Mg2In2O5 (P-3m1) by r2SCAN+rVV10 → volume 11.7 Å³/atom
SnHg3Se2Br6 (C2/m) by TPSS → calculated band gap 1.44 eV
BiLiRb2F6 (Fm-3m) by DD-RSH-CAM → calculated band gap 9.22 eV
Sn4Se3Te, 2D form, +2.25% in-plane biaxial strain by r2SCAN → calculated smallest direct gap 1.508 eV
Cu3RhTiHf (P4mm), lattice fixed to that of HfTiRhAu3 by r2SCAN → net magnetic moment 0.11 μB/atom
face-centered cubic Rn by r2SCAN+D3(BJ) → volume 66.1 Å³/atom
Al3InN2As2 (Cmm2) by PBEsol → density of states within about 0.2 eV of the Fermi level 0.227 states/eV per atom
PbZnH6 (R-3m) by TASK → density of states within about 0.2 eV of the Fermi level 0.171 states/eV per atom
ScBiSn2Se2S3 (Cm), +3.6% equibiaxial strain in (001), other strain components zero by HSE06 → calculated band gap 1.08 eV
CoPdO3 (R-3) by PBEsol+DMFT → largest lasting moment of a d shell in the paramagnet 0.497 μB, largest instantaneous moment of a d shell 1.390 μB, mass enhancement of the quasiparticles 1.788
R-Nb2O5 (C2/m) by HSE06 → lattice constant a 12.83 Å, lattice constant b 3.814 Å, lattice constant c 3.979 Å, density 4.535 g/cm³, mean distance to the nearest neighbour 1.842 Å, β of the conventional cell 90.63 °; vs experiment: Nb2O5 (phase not stated): density = 4.47 g/cm³ (given as specific gravity)
Sn2Zn2SrBa (P-3m1), (0001) biaxial strain, ε = -0.8% by PBEsol → density of states within about 0.2 eV of the Fermi level 0.269 states/eV per atom, energy relative to the unstrained cell 1.137 meV/atom, mean in-plane stress, positive in tension -0.652 GPa
Si3C4 (C2/m), on the lattice of Ge3C4 by HSE06 → calculated band gap 1.92 eV
Ga2Au4FeMn (P4/mmm) by LDA → volume 15.0 Å³/atom
As3Cl14Br (I4/m) by PBEsol → volume 27.3 Å³/atom
Al2Ti (Cmmm), P = 4.5 GPa by PBEsol → volume 15.0 Å³/atom; vs experiment: Al2Ti (Cmmm) at ambient pressure: volume = 16.09 Å³/atom (diffraction)
MoW2S4Te2 (Cm) by LDA (remark: doubtful: it includes the strain energy of another functional's geometry) → formation energy -0.74 eV/atom
VTiNb2O8 (Cmmm) by PET-OMat-S (machine-learned potential) → volume 11.6 Å³/atom
Al4NiCoRh2 (P4mm) by PET-OMat-S (machine-learned potential) → elastic constant C44 113.6 GPa, Poisson's ratio (Hill average) 0.286, longitudinal speed of sound in a polycrystal 6.440 km/s, transverse speed of sound in a polycrystal 3.528 km/s, elastic Debye temperature 501.8 K
CH4N2Se (P-421m), +3% equibiaxial strain in (001), other strain components zero by LDA (remark: doubtful: the result may have an error that comes from the set-up or the analysis) → mean electron effective mass 2.00 m_e
SnSiO4 (F-43m) by GW (G0W0@HSE06) → calculated smallest direct gap 7.073 eV
AgTeS2 (Pmn21), P = 1 GPa by r2SCAN → longest distance from Te to its first shell of neighbours 2.376 Å, change in volume -3.321 %
PdTbC2 (Amm2) by MS-B86bl → net magnetic moment 1.47 μB/atom
Ag2CdMgCs2S4 (C222) by LDA → formation energy -0.94 eV/atom
Ru4RhHf5 (P4/mmm) by HSE06 → density of states within about 0.2 eV of the Fermi level 0.208 states/eV per atom
RuIrNi2Al4 (Pmm2), +0.75% biaxial strain in the (001) plane by r2SCAN (remark: doubtful: the k-mesh, or the interpolation on it, may be too coarse) → density of states within about 0.2 eV of the Fermi level 0.412 states/eV per atom
In2Ru (Fddd) by MACE-MPA-0 (machine-learned potential) → shear modulus (Hill average) 37.04 GPa, Young's modulus (Hill average) 100.1 GPa, Poisson's ratio (Hill average) 0.351, longitudinal speed of sound in a polycrystal 4.056 km/s, transverse speed of sound in a polycrystal 1.942 km/s, elastic Debye temperature 245.2 K
CsHTe (P21/m), at 1 GPa by PET-OMat-S (machine-learned potential) → volume 33.8 Å³/atom
MgAu2F8 (I422) by LDA (remark: doubtful) → mean electron effective mass 1.48 m_e
Pt5S8Se2 (P-3m1), P = 2 GPa by HSE06+D3 → change in volume -7.566 %
Ti2ZrC3 (Immm), +1.2% shear deformation between [100] and [001] by r2SCAN → calculated band gap 0.00 eV
MoFeCa2O6 (I4/m), lattice fixed to that of Sr2FeMoO6 by mBEEF → density of states within about 0.2 eV of the Fermi level 0.205 states/eV per atom, spin polarisation near the Fermi level -100 %, largest spin moment on one atom 3.935 μB; vs experiment: unstrained MoFeCa2O6 (P21/c): ordered moment = 4 μB (for Fe, neutron diffraction)